DFT results

According to SevenNet-l3i5+D3(BJ) (machine-learned potential), GeS₄Se₄Si₃ (space group No. 44) (remark: doubtful: it relaxed to a cell whose proportions differ from the given one's by over 8%) has an atomic volume of 25 Å³ per atom.
According to PBEsol, NbPtCu₄ intermetallic (space group No. 216) (under biaxial strain of +1.6% in the (110) plane) has an atomic volume of 13 Å³ per atom.
According to MACE-MPA-0 (machine-learned potential), Ga4BAs5 (space group R3m) (+0.5% uniaxial strain along [11-20]) has an atomic volume of 22 Å³ per atom.
At the rigid-ion Morse (force field) level, aluminium oxide (space group No. 160) shows an atomic volume of 9 Å³ per atom. Experimentally, Al2O3 (R-3c) has a volume of 8.47 Å³/atom (diffraction).
According to PBEsol+U, vanadium thallium fluoride (VTlF₃) (space group No. 221) has an atomic volume of 15 Å³ per atom.
At the GFN1-xTB (tight binding) level, rock-salt boron monophosphide shows an atomic volume of 11 Å³ per atom. Experimentally, BP (F-43m) has a volume of 11.77 Å³/atom (diffraction).
According to LC-ωPBE, calcium lanthanum titanium oxide (CaLa₂TiO₆) (space group No. 148) has an atomic volume of 13 Å³ per atom.
According to MACE-MPA-0 (machine-learned potential), Au₄Ba₂InMgZn₄ (space group No. 12) has an atomic volume of 23 Å³ per atom.
According to r²SCAN+SOC, Hf₅TiMo₂Ga₄ intermetallic (space group No. 8) has an atomic volume of 18 Å³ per atom.
At the r2SCAN level, ScHfN (space group P-6m2) shows an atomic volume of 15 Å³ per atom.
At the optB88-vdW level, CsSrInCl6 (space group P312) shows an atomic volume of 36 Å³ per atom.
At the MACE-MPA-0 (machine-learned potential) level, Ag₃PS₂Te₂ (space group No. 5) (remark: doubtful: it relaxed to a cell whose proportions differ from the given one's by over 8%) shows an atomic volume of 26 Å³ per atom.
According to Stillinger-Weber (force field), cadmium(II) sulfide (space group No. 160) (under biaxial strain of +1.5% in the (0001) plane) has an atomic volume of 25 Å³ per atom. In the lab, unstrained CdS (F-43m) shows a volume of 24.81 Å³/atom (diffraction).
According to r²SCAN+SOC, Au₂Ag₂In intermetallic (space group No. 12) has an atomic volume of 18 Å³ per atom.
According to rVV10, S₂Se₄Ti₃ (space group No. 164) has an atomic volume of 21 Å³ per atom.
At the PBEsol level, NbIr intermetallic (space group No. 63) shows an atomic volume of 16 Å³ per atom. In experiments on NbIr (P4/mmm), the volume is 15.66 Å³/atom (diffraction).
According to r2SCAN, cesium sodium copper oxide (CsNa₂CuO₂) (space group No. 139) has an atomic volume of 18 Å³ per atom.
According to PET-OMAD-S (machine-learned potential), KAlSe2 (space group I-42d) has an atomic volume of 28 Å³ per atom.
At the PET-OMat-S (machine-learned potential) level, indium titanate (space group No. 63) shows an atomic volume of 14 Å³ per atom.
At the HISS level, BeCd₃S₂Se₂ (space group No. 160) shows an atomic volume of 19 Å³ per atom.
At the SevenNet-l3i5 (machine-learned potential) level, Sc2MgS4 (space group R3m) shows an atomic volume of 23 Å³ per atom. In experiments on Sc2MgS4 (Fd-3m), the volume is 21.43 Å³/atom (diffraction).
At the r2SCAN level, ScZrPd₆ intermetallic (space group No. 123) shows an atomic volume of 16 Å³ per atom.
At the r2SCAN level, L10 FePt (space group P4/mmm) shows an atomic volume of 14 Å³ per atom. Experiment gives it a volume of 13.80 Å³/atom (diffraction).
According to LDA, GeIrTe₄ (space group No. 2) has an atomic volume of 25 Å³ per atom.
At the MACE-MPA-0 (machine-learned potential) level, barium titanium oxide (space group No. 148) shows an atomic volume of 15 Å³ per atom. As measured, BaTiO3 (R3m) has a volume of 12.84 Å³/atom (diffraction).
According to MACE-MPA-0 (machine-learned potential), MAX-phase niobium gallium carbide has an atomic volume of 15 Å³ per atom.
According to r2SCAN, TaNbRh₄Al₆ intermetallic (space group No. 139) has an atomic volume of 14 Å³ per atom.
At the r2SCAN level, barium fluorotitanate (space group No. 225) shows an atomic volume of 22 Å³ per atom.
According to LDA, KS8 (space group I-4m2) has an atomic volume of 26 Å³ per atom.
According to HSE06, AlGa3P2Bi2 (space group C2) has an atomic volume of 25 Å³ per atom.
According to r2SCAN, InGa5NPBi4 (space group Pmm2) has an atomic volume of 26 Å³ per atom.
According to vdW-DF3-opt2, sodium hafnium nitride (NaHf₂N₃) (space group No. 164) has an atomic volume of 13 Å³ per atom.